PET-OMat-S (machine-learned potential) gives trigonal Te [P3121] a modulus of rigidity (Hill average) of 11.72 GPa, a Hill-averaged Young's modulus of 30.31 GPa, a C11 of 32.34 GPa, a C12 of 15.58 GPa, a C13 of 20.73 GPa and a C33 of 48.94 GPa. Measurements on it find a shear modulus of 16.67 GPa (A8, approximate), a Young's modulus of 43 GPa (trigonal), a C11 of 34.4 GPa (single crystal), a C12 of 9 GPa (single crystal, 293 K, ultrasonic), a C13 of 24.9 GPa (single crystal) and a C33 of 72.2 GPa (single crystal, 295 K, sound velocity).

PBE predicts that delta-MoN [P6₃mc, no. 186] (-0.75% biaxial strain in the (0001) plane) has an average volume per atom of 10.0 Å³/atom. In the lab, unstrained MoN (P63mc) shows a volume of 10.01 Å³/atom (diffraction).

MACE-MPA-0 (machine-learned potential) predicts that L12 CuNi₃ (at 2 GPa) has a softest optical mode frequency at q = 0 (negative if unstable) of 180.8 1/cm.

PBE predicts that the Li-Au-Ga-Pb compound Li₄Au₂GaPb [R3m, no. 160] (-3% biaxial strain in the (10-10) plane) has a unit-cell parameter a of 4.637 Å, a unit-cell edge length c of 22.17 Å, a volumetric mass density of 8.742 g/cc, an average nearest-neighbor distance of 2.649 Å, a minimum first-shell coordination distance d_min of Ga of 2.593 Å and a first-shell Ga bond distance (max.) of 2.802 Å.

PBE gives a two-dimensional crystal of In₆TeS₅ (-1.5% uniaxial strain along a shortest lattice vector) (remark: doubtful) an electron affinity (EA) of 4.33 eV.

r2SCAN gives AuCu3-type ScGa₃ an average volume per atom of 17.0 Å³/atom. Measurements on it find a volume of 17.17 Å³/atom (diffraction).

HSE06@PBE gives Y₂Si₂O₇ [P2₁/m, no. 11] (-1% uniaxial strain along [100]) a calculated band gap Eg of 7.09 eV.

PBEsol predicts that La2MoO6 [P-31m] has a ΔHf of -2.70 eV per atom.

MACE-MPA-0+D3(BJ) (machine-learned potential) predicts that InGaSSe [P3m1] (+2.4% biaxial strain in the (0001) plane) has an elastic strain energy of 9.094 meV per atom and a direction-averaged in-plane stress σip (positive for tension) of 2.248 GPa.

PBE+D3(BJ) gives GaB₅N₃P₃ [Amm2, no. 38] a DOS near EF (about ±0.4 eV) of 0.021 states/eV per atom.

HSE06@PBE predicts that alpha-NaAlO2 [R-3m] (+1.2% biaxial strain in the (0001) plane) has a calculated band gap Eg of 6.24 eV.

CHGNet 0.3.0 (machine-learned potential) predicts that the titanium vanadium niobium oxide TiV₂NbO₈ [Cmmm, no. 65] (-1% uniaxial strain along [100]) has an average volume per atom of 10.9 Å³/atom.

PBE predicts that cristobalite-type AlPO₄ [I4̄, no. 82] has a calculated lowest direct band-gap energy E_dir of 5.659 eV.

PBEsol gives Ga2CS [R3m] (+1% uniaxial strain along [0001]) an average volume per atom of 16.4 Å³/atom.

PBE gives the indium aluminum sulfide InAlS₃ [R3c, no. 161] (+1.5% shear strain between [11-20] and [0001]) an average nearest-neighbor distance of 2.442 Å, a minimum first-shell coordination distance d_min of S of 2.406 Å and a first-shell S bond distance (max.) of 2.732 Å.

PBE+D3(BJ) gives the indium gallium nitride In₂GaN₃ [I4̄m2, no. 119] a modulus of rigidity (Hill average) of 61.57 GPa, a Hill-averaged Young's modulus of 161.2 GPa, a C11 of 242.6 GPa, a C12 of 60.65 GPa, a C13 of 117.7 GPa and a C33 of 192.3 GPa.